Zr2Se [P63/mmc] by optPBE-vdW (remark: without LO-TO splitting) → maximum zone-center phonon frequency (no LO-TO splitting) 238 cm-1
NaYBi2O6 [R3] by SevenNet-0 (machine-learned potential) → lowest zone-centre optic mode frequency (negative when imaginary) 99.79 cm-1
MgIn2SnO6 [R3], -0.5% uniaxial strain along [1-100] by PET-OMAD-S+D3(BJ) (machine-learned potential) → strain-induced change in total energy 0.192 meV per atom, σ_uniaxial (tensile > 0) -1.037 GPa
LiO [C2/m] by WC → volume per atom 9.1 Å³/atom; vs measured: LiO (P63/mmc): volume 8.37 Å³/atom (diffraction)